Calculated properties

crystal & space group & case & method & remark & result & experimental value \\
\hline
ordered In$_{0.5}$Ga$_{0.25}$Al$_{0.25}$As & No. 8 & - & DFT-PBEsol & - & theoretical bandgap 0.20 eV & - \\
Al$_2$CdSe$_4$ & No. 141 & Cd-site Hg, 1 of 4 replaced & vdW-DF-cx & doubtful: it includes the strain energy of another functional's geometry & substitutional energy 0.81 eV & - \\
(0001) alpha-quartz O$_2$Si surface & - & 5.5 Å slab & DFT-PBE & - & VBM depth below vacuum 8.23 eV & O2Si (amorphous): ionisation energy = 9.4 eV \\
AsGa$_2$InP$_2$ & No. 156 & - & DFT-PBEsol & - & a-axis length 4.002 Å; c lattice constant 9.809 Å & - \\
In2NCl & Pmn21 & - & PBE+D3(BJ) & - & volume 24.0 Å³ per atom & - \\
ordered Zr$_2$AlSb$_{0.5}$P$_{0.5}$ & No. 6 & - & DFT-PBEsol & - & D(E) averaged from about 0.4 eV below to about 0.4 eV above E$_F$ 0.396 states/eV per atom; mixing enthalpy with respect to Pmn21 Zr$_2$AlSb and Pmn21 Zr$_2$AlP 15.95 meV atom⁻¹ & - \\
(10-11) Ba$_2$N surface & No. 166 & 16.8 Å slab & DFT-PBEsol & - & D(E) averaged from about 0.2 eV below to about 0.2 eV above E$_F$ 0.602 states/eV per atom & - \\
(001) α-cristobalite GeO$_2$ surface & - & 5.4 Å slab & PBE0@PBE & - & theoretical bandgap 4.81 eV & bulk GeO2 (rutile, P42/mnm): band gap = 4.6 eV (single crystal, spectroscopic ellipsometry) \\
hexagonal GaS & - & atomically thin sheet, 2L & HSE06@PBE & - & VBM depth below vacuum 6.49 eV & GaS (P63/mmc): ionisation energy = 6.5 eV (ultraviolet photoemission in ultrahigh vacuum) \\
ClCrO$_4$Sr$_2$ & No. 57 & - & PW91 & - & max. atomic spin moment m$_s$ 0.882 μB & - \\
PdNiGeSi & Pm & Pb substituting for Ge (next to 2 Ge, 2 Ni and 4 Pd), 1 in 8 & DFT-PBEsol & - & a-axis length 5.521 Å; b-axis lattice constant 3.391 Å; c lattice constant 6.046 Å; ⟨d$_{NN}$⟩ (dopant site, 8-fold coordination) 2.738 Å; relative change in mean atomic volume 2.449 % & - \\
ordered HfS$_{0.5}$Se$_{0.5}$Te & No. 8 & - & PBE+D3(BJ) & - & volume 26.4 Å³ per atom & - \\
Sb4As3Br3 & C2/m & - & r2SCAN+D3(BJ) & - & D(E) averaged from about 0.2 eV below to about 0.2 eV above E$_F$ 0.108 states/eV per atom & - \\
PtSSe & No. 156 & atomically thin sheet, 1 ML & rev-vdW-DF2 & doubtful & electron affinity 4.35 eV & - \\
ordered AlP$_{0.5}$As$_{0.5}$ & No. 115 & As-site Se, 1 of 8 replaced & PBE+D3(BJ) & doubtful: it includes the strain energy of another functional's geometry & substitutional energy 0.23 eV & - \\
ordered Si$_{0.5}$Ge$_{0.25}$Sn$_{0.25}$ & No. 187 & Sn-site Pb, 1 of 8 replaced & DFT-PBEsol & - & a-axis length 4.057 Å; c lattice constant 13.48 Å; ⟨d$_{NN}$⟩ (dopant site, 4-fold coordination) 2.628 Å; relative change in mean atomic volume 0.550 % & - \\